{"compound": "SnPbTe2", "space_group": "Pmmm", "method": "PBEsol", "relative energy vs. Pmm2 ordering [meV atom⁻¹]": 0.037}
{"compound": "AgCu3", "space_group": "Pmmn", "method": "r²SCAN", "electronic DOS in a window of about ±0.2 eV centered on the Fermi energy [states/eV per atom]": 0.285}
{"compound": "Zn2BaAs2", "space_group": "P-3m1", "system": "+1% biaxial strain parallel to (0001)", "method": "TPSSh", "computed energy gap [eV]": 0.74, "measured": "unstrained Zn2BaAs2 (tetragonal ThCr2Si2-type (beta), I4/mmm): band gap 0.23 eV (ceramic, four-probe dc conductivity)"}
{"compound": "Ni5Ir4Ru", "space_group": "P3m1", "method": "PBEsol", "computed energy gap [eV]": 0.00}
{"compound": "Al2Mg6Sr", "space_group": "P4/mmm", "system": "(001) biaxial strain, ε∥ = +1.5%, ε⊥ = 0", "method": "rSCAN", "remark": "doubtful", "electronic DOS in a window of about ±0.2 eV centered on the Fermi energy [states/eV per atom]": 0.355}
{"compound": "Ag4Au", "space_group": "I4/mmm", "method": "EAM (force field)", "GH [GPa]": 31.82, "isotropic Young's modulus in the Voigt–Reuss–Hill (VRH) scheme [GPa]": 87.04, "C11 [GPa]": 170.4, "C12 [GPa]": 68.10, "C13 [GPa]": 96.48, "C33 [GPa]": 126.0}
{"compound": "Zr4NiIn", "space_group": "P4/mcc", "system": "at 6 GPa", "method": "SevenNet-l3i5 (machine-learned potential)", "mean atomic volume [Å³ per atom]": 20.1}
{"compound": "Ni2PtCo3FeMn", "space_group": "P2/m", "system": "+2.4% biaxial strain parallel to (001)", "method": "HSE12", "electronic DOS in a window of about ±0.2 eV centered on the Fermi energy [states/eV per atom]": 0.221, "electron spin polarization in an energy window around EF [%]": -32.79, "maximum spin magnetic moment on a single atom [μB]": 4.028}
{"compound": "NbPt8", "space_group": "I4/mmm", "method": "r²SCAN", "formation energy per atom [eV/atom]": -0.42}
{"compound": "Cu3AsS4", "space_group": "P-43m", "system": "-2% biaxial strain parallel to (111)", "method": "r²SCAN", "unit-cell parameter a [Å]": 5.216, "density ρ [g/cm³]": 4.612, "average distance from each atom to its closest neighbor [Å]": 2.252, "d_min(S–first shell) [Å]": 2.249, "maximum first-shell bond length around sulfur [Å]": 2.311, "out-of-plane strain ε⊥ for the (111) orientation [%]": 1.530, "measured": "unstrained Cu3AsS4 (enargite, Pmn21): density 4.47 g/cm³"}
{"compound": "MgBaF4", "space_group": "Cmcm", "system": "+1% uniaxial deformation along [010]", "method": "HSE06", "computed minimum vertical band gap [eV]": 9.204, "elastic strain energy [meV atom⁻¹]": 0.199, "stress along the uniaxial loading direction (positive for tension) [GPa]": 0.619, "measured": "unstrained MgBaF4 (Cmc21): optical gap 9.5 eV (absorption onset from transmission and excitation spectra)"}
{"compound": "InCoMn2N", "space_group": "P4/mmm", "method": "r²SCAN", "computed energy gap [eV]": 0.00}
{"compound": "InCuAg", "space_group": "P-6m2", "method": "LDA", "electronic DOS in a window of about ±0.4 eV centered on the Fermi energy [states/eV per atom]": 0.247}
{"compound": "Fe5Pt4Ni", "space_group": "Pmmm", "system": "+3.6% biaxial strain in the (001) plane", "method": "r²SCAN", "mean atomic volume [Å³ per atom]": 14.1}
{"compound": "GeHfO3", "space_group": "Pm-3m", "system": "6 GPa", "method": "HSE06", "remark": "doubtful", "orientationally averaged effective hole mass (harmonic average) [m_0]": 1.483}
{"compound": "C3S8", "space_group": "P-1", "system": "at 1 GPa", "method": "rVV10", "lowest zone-center optical phonon frequency (negative if imaginary) [cm^-1]": 43.28}
{"compound": "beta-PbCsBr3", "system": "-3% uniaxial deformation along [001]", "method": "PBEsol", "computed minimum vertical band gap [eV]": 1.599}
{"compound": "C4O6", "space_group": "P2_1/c", "method": "HSE06+D3(BJ)", "computed energy gap [eV]": 4.94}
{"compound": "ZrRb2ClBr5", "space_group": "I4mm", "method": "r²SCAN", "median optical transition energy E_med [eV]": 8.180}
{"compound": "CuLa2Si2", "space_group": "C2/m", "method": "PET-OMAD-S (machine-learned potential)", "formation energy per atom [eV/atom]": -0.70}
{"compound": "OsAs6O12", "space_group": "R-3", "method": "r2SCAN+D3(BJ)", "electronic DOS in a window of about ±0.4 eV centered on the Fermi energy [states/eV per atom]": 0.158, "electron spin polarization in an energy window around EF [%]": 96.15, "maximum spin magnetic moment on a single atom [μB]": 1.420}
{"compound": "NbTl2O3F", "space_group": "I4mm", "method": "M06-2X", "computed minimum vertical band gap [eV]": 6.373}
{"compound": "In5Al2N3P4", "space_group": "R3m", "method": "PET-OMAD-S (machine-learned potential)", "C44 [GPa]": 33.24, "ν_VRH": 0.313, "empirical-model Hv [GPa]": 5.737, "polycrystalline longitudinal sound velocity [km s⁻¹]": 5.376, "polycrystalline shear wave velocity [km s⁻¹]": 2.803, "θD from the mean sound velocity [K]": 347.1}
{"compound": "MnN", "space_group": "I4/mmm", "method": "HSE06", "computed energy gap [eV]": 0.00}